Simulation summary

hexagonal dinickel silicide, at 10 GPa by PET-MAD-S 1.6 (machine-learned potential) => volume 10 Å³/atom; vs experiment: Ni2Si (P63/mmc) at ambient pressure: volume 10.22 Å³/atom (diffraction)